Computed values

GGA-PBEsol predicts that bcc V (ε_[111] = +1.5%, uniaxial) has a calculated bandgap of 0.00 eV. Experiment gives unstrained V (Im-3m) a band gap of 0 eV (a metal, no gap).
mTASK predicts that In2 Se4 Zn1 in P-42m, tetragonal has a calculated bandgap of 2.29 eV. Experiment gives In2 Se4 Zn1 (defect chalcopyrite, I-4) a band gap of 1.82 eV (photoelectric).
LC-ωPBE gives NiAs-type MgTe in P63/mmc, hexagonal (ε_[11-20] = +1%, uniaxial) a calculated bandgap of 5.78 eV. In experiments on unstrained MgTe (F-43m), the band gap is 3.67 eV (2 K).
HSE12 predicts that As1 Au1 Cu1 K4 P1 in Cm, monoclinic (under 3 GPa) has a calculated bandgap of 1.95 eV.
PBE0 gives Hg2 Se1 Te2 Zn1 in P3m1, trigonal a calculated bandgap of 0.67 eV.
HSE gives Cd1 In1 La1 Se2 Te1 in Pm, monoclinic a calculated bandgap of 1.77 eV.
r²SCAN predicts that La2 O6 Sc1 Y1 in P-6m2, hexagonal has a calculated bandgap of 2.09 eV.
HSE gives Bi2 Ge2 Te5 in P1, triclinic a calculated bandgap of 0.42 eV.
r2SCAN+rVV10+SOC gives Ba2 Cd2 Cu2 Te5 in P1, triclinic (under 1 GPa) a calculated bandgap of 0.92 eV.
B3PW91 predicts that Br1 Cl5 K2 Te1 in I4mm, tetragonal (ε_[100] = -1.2%, uniaxial) has a calculated bandgap of 3.44 eV.
M05-2X predicts that ordered BaZr0.5Ti0.5N2 in P4mm, tetragonal has a calculated bandgap of 4.90 eV.
HSE gives In8C4S2TeSe in Imm2 a calculated bandgap of 0.00 eV.
HISS predicts that Hg2 Mg2 Sr1 in I4/mmm, tetragonal (+0.8% biaxial strain parallel to (100)) has a calculated bandgap of 0.00 eV.
rev-vdW-DF2 gives ordered Ga0.875Al0.125Se0.625S0.375 in P3m1, trigonal (under 1 GPa) a calculated bandgap of 1.01 eV.
HISS predicts that B19 WIr in Pmma, orthorhombic ([001], [100] shear strain component = +1.12%) has a calculated bandgap of 0.00 eV.
LDA predicts that PtAu5 in P-62m has a calculated bandgap of 0.00 eV.
HSE predicts that Al1 Cu6 Ti5 in Immm, orthorhombic (+1.6% equibiaxial strain in (010), other strain components zero) has a calculated bandgap of 0.00 eV.
r²SCAN predicts that Ga2NAs in R3m (+1.6% biaxial strain in the (0001) plane) has a calculated bandgap of 0.00 eV.
r2SCAN+rVV10 gives 1T-TiSe2 (under 0.5 GPa) a calculated bandgap of 0.00 eV. Experiment gives TiSe2 (1T, normal (undistorted) phase, P-3m1) at ambient pressure a band gap of 0.08 eV (single crystal, ARPES).
HSE predicts that Bi1 Ge1 Na1 Te3 in P3m1, trigonal (ε_[0001] = -1%, uniaxial) has a calculated bandgap of 1.32 eV.
r2SCAN0 predicts that ordered Ga0.5Al0.5Sb0.625As0.375 in P3m1, trigonal has a calculated bandgap of 1.03 eV.
HSE predicts that Pd1 Pt3 Si4 in Pm, monoclinic has a calculated bandgap of 0.00 eV.
revPBE0 gives ordered MgS0.125Se0.875 in P3m1, trigonal (-3% biaxial strain parallel to (0001)) a calculated bandgap of 4.48 eV.
GGA-PBEsol gives Bi1 P2 Y3 in P-3m1, trigonal (in the Y3As2Bi lattice) a calculated bandgap of 0.00 eV.
PBE0 gives In3Ga3N2As4 in P3m1 a calculated bandgap of 0.77 eV.
GW (G₀W₀@r2SCAN) gives Ca2 I6 Mn1 in P-31m, trigonal (under 1 GPa) a calculated bandgap of 4.68 eV.
MGGAC predicts that LiCd2GaTe4 in I-4 has a calculated bandgap of 2.29 eV.
WC predicts that O6 Pt1 Si1 Sr2 in I4/m, tetragonal has a calculated bandgap of 0.46 eV.
r2SCAN+D3(BJ) predicts that C2N2 in Pbca has a calculated bandgap of 4.80 eV.
HSE predicts that Zr3W2 in I4/mmm (+1.6% uniaxial strain along [001], other dimensions held) has a calculated bandgap of 0.00 eV.
HISS gives K1 Np2 Te6 in Immm, orthorhombic a calculated bandgap of 0.00 eV.
HSE gives RbTlZn2As2 in P-3m1 (on the lattice of RbTlZn2Sb2) a calculated bandgap of 0.00 eV.